| formula | symmetry | case | functional | remark | result | measured |
|---|---|---|---|---|---|---|
| tetragonal cesium superoxide | #139 | - | DFT-LDA | - | mean atomic volume 21 A^3/atom | volume 24.55 Å³/atom (diffraction) |
| Br2N2NbSc | - | ultrathin sheet | DFT (PBE) | doubtful: it includes the strain energy of another functional's geometry | formation enthalpy -1.4 eV atom⁻¹ | - |
| Mg6O12TeW | #148 | - | PBE0@PBE | - | calculated minimum direct band gap 6.107 eV | - |
| famatinite Cu3SbS4 | I-42m | - | MACE-MPA-0 (machine-learned potential) | - | mean atomic volume 20 A^3/atom | volume 19.49 Å³/atom (diffraction) |
| CuCr2S4 | Fd-3m | started as Fd-3m | MS2 | - | calculated band-gap energy 0.0 eV | band gap 0 eV (spinel, metallic, no gap) |
| Mg2Co3Fe3C2 | P-4m2 | - | MACE-MPA-0 (machine-learned potential) | - | C44 71.31 GPa; Hill-averaged Poisson ratio 0.287; longitudinal wave speed cL in a polycrystal 6.633 km/s; isotropic aggregate VS 3.625 km/s; ΘD (elastic) 540.5 K | - |
| Al3AsSb2 | #44 | - | revPBE+D3(BJ) | without LO-TO splitting | top zone-centre optical mode 358 1/cm | - |
| CuGaMnPt | #216 | - | DFT (PBE) | - | formation enthalpy -0.3 eV atom⁻¹ | - |
| Nb2O8TaTi | #6 | -1.6% biaxial strain in the (010) plane | r2SCAN meta-GGA | - | a 4.752 angstrom; b-axis length 3.003 angstrom; c-axis length 9.532 angstrom; calculated density 6.625 g/cm3; mean NN distance 1.962 angstrom; shortest Ta–X distance (X in the first shell) 1.981 angstrom | - |
| HfO6SiSn | #3 | at 4.5 GPa | HSE06@PBE | - | calculated minimum direct band gap 5.330 eV | - |
| rhodium silicide (RhSi) | #14 | -1.5% biaxial strain in the (001) plane | DFT (PBE) | - | a 4.538 angstrom; b-axis length 4.527 angstrom; c-axis length 5.674 angstrom; calculated density 8.174 g/cm3; mean NN distance 2.411 angstrom; shortest Rh–X distance (X in the first shell) 2.411 angstrom | RhSi (P21/c): a = 4.589, b = 4.573, c = 5.524 Å (powder, on the paper's own axes); unstrained RhSi (cubic, P213): density 8.513 g/cm³ |
| Ba2HfZrO6 | Fm-3m | - | PBE0 | - | calculated band-gap energy 5.6 eV | - |
| zirconium nitride (ZrN) | #194 | - | DFT (PBE) | doubtful | average band velocity magnitude at EF 4.613 10⁵ m/s | - |
| GePt8Si3 | #6 | - | DFT (PBEsol) | - | mean atomic volume 15 A^3/atom | - |
| HfTaNb2N4 | Pmm2 | -1.5% biaxial strain in the (001) plane | DFT-LDA | - | electronic DOS in a window of about ±0.2 eV centered on the Fermi energy 0.311 states/eV per atom; average in-plane normal stress (+ tensile, − compressive) -10.90 GPa | - |
| As2Sb2SeTe5 | Pm | -0.5% biaxial strain in the (001) plane | PBE+D3(BJ) | - | a 7.086 angstrom; b-axis length 4.098 angstrom; c-axis length 10.01 angstrom; calculated density 6.519 g/cm3; mean NN distance 2.849 angstrom; shortest As–X distance (X in the first shell) 2.595 angstrom | - |
| AlB2-type zirconium diboride | #191 | - | r2SCAN meta-GGA | - | mean atomic volume 10 A^3/atom | volume 10.18 Å³/atom (diffraction) |
| BePS4Y3 | #215 | -3% biaxial strain in the (001) plane | PET-MAD-S 1.6 (machine-learned potential) | - | mean atomic volume 22 A^3/atom | - |
| AlInP2 | #115 | -1% biaxial strain in the (001) plane | PBEsol0 | - | calculated band-gap energy 2.8 eV | Al0.5In0.5P (alloy, F-43m): smallest direct gap 2.69 eV (film, 5 K) |
| CoNiO6Ti2 | #146 | +1.5% uniaxial strain along [0001] | rigid-ion Morse (force field) | - | mean atomic volume 11 A^3/atom | - |
| LiNaOS | #156 | at 5 GPa | r2SCAN meta-GGA | doubtful: the gap is so narrow that the bands may be crossed or inverted | calculated band-gap energy 0.1 eV | - |
| WNb2ReS8 | Pmm2 | - | rev-vdW-DF2 | - | mean atomic volume 18 A^3/atom | - |
| NSeTa | #14 | +1.6% uniaxial strain along [010] | r2SCAN meta-GGA | - | mean atomic volume 15 A^3/atom | - |
| MoSe4W | #187 | +2% biaxial strain in the (0001) plane | PBE+D3(BJ) | without LO-TO splitting | top zone-centre optical mode 343 1/cm | - |
| B2 YZn | #221 | - | WC | - | formation enthalpy -0.4 eV atom⁻¹ | formation enthalpy -89.79 kJ/mol, or -0.4653 eV/atom (powder, 298 K, zinc vapour pressure by dew point) |
| Al4AsP2Sb | #25 | +1% uniaxial strain along [010] | DFT (PBEsol) | - | a 4.024 angstrom; b-axis length 8.141 angstrom; c-axis length 5.653 angstrom; calculated density 3.287 g/cm3; mean NN distance 2.437 angstrom; shortest Al–X distance (X in the first shell) 2.406 angstrom | - |
| wurtzite aluminum nitride | #186 | - | DFT-LDA | - | mean atomic volume 10 A^3/atom | volume 10.43 Å³/atom (diffraction) |
| AgPt | #187 | +0.75% uniaxial strain along [0001] | r2SCAN meta-GGA | - | mean atomic volume 16 A^3/atom | - |
| WAg | Cmmm | - | DFT (PBEsol) | - | mean atomic volume 16 A^3/atom | - |
| ZrTi4N5 | C2/m | -3% uniaxial strain along [010], other dimensions held | DFT (PBEsol) | - | electronic DOS in a window of about ±0.2 eV centered on the Fermi energy 0.382 states/eV per atom; E(ε) − E(0) 15.31 meV/atom; uniaxial normal stress (compression negative) -17.28 GPa | - |
| zinc sulphide (ZnS) | #156 | -2.4% uniaxial strain along [0001] | DFT (PBEsol) | - | mean atomic volume 19 A^3/atom | unstrained ZnS (4-layer polytype, P63mc): volume 19.81 Å³/atom (diffraction) |
| hafnium ditelluride (HfTe2) | #164 | - | PBE+rVV10L | - | electronic DOS in a window of about ±0.2 eV centered on the Fermi energy 0.282 states/eV per atom; average band velocity magnitude at EF 4.704 10⁵ m/s | - |